Simulation summary

HSE06 run on K2BeO2 in P21/c finished: calculated band-gap energy = 4.64 eV
HSE06 run on kyanite (Al2SiO5) finished: calculated band-gap energy = 7.76 eV; vs experimental value: band gap = 9.4 eV (kyanite, 300 K, normal-incidence specular reflectance)
HSE06 run on K2SO3 in P-3m1 finished: calculated band-gap energy = 6.40 eV
HSE06 run on Lu4Ca3O9 in R3, #146 finished: calculated band-gap energy = 5.38 eV
r2SCAN+U run on SrFePO4F2 in P2_1/c, #14 finished: calculated band-gap energy = 2.50 eV
DD-r2SCANH with spin-orbit coupling run on Sc2GeO5 in Amm2, #38 finished: calculated band-gap energy = 5.63 eV
an optimally tuned hybrid with spin-orbit coupling run on CdMg2S3 in Fdd2, #43 finished: calculated band-gap energy = 4.50 eV
r2SCAN run on PtScSi in Pnma, #62 finished: calculated band-gap energy = 0.00 eV
HSE06 run on Ga2Sr3O6 in I4/mmm, #139 finished: calculated band-gap energy = 2.85 eV
HSE06 run on Mg6GeO8 in Fm-3m, #225 finished: calculated band-gap energy = 6.23 eV
rev-vdW-DF2 run on W5Nb in Cmmm, #65 finished: calculated band-gap energy = 0.00 eV
r2SCAN run on ZnFe8 in I4/mmm, #139 finished: calculated band-gap energy = 0.00 eV
HSE06 run on orthorhombic silver chromate finished: calculated band-gap energy = 2.39 eV; vs experimental value: band gap = 1.69 eV (orthorhombic, powder, 300 K, UV-vis diffuse reflectance)
HSE06 run on pyrite-type MgTe2 in Pa-3 finished: calculated band-gap energy = 1.87 eV
r2SCAN+rVV10 run on Ga2Ag2Te3S in C2, #5 finished: calculated band-gap energy = 0.94 eV
HSE06 run on lead aluminate in Ama2, #40 finished: calculated band-gap energy = 5.27 eV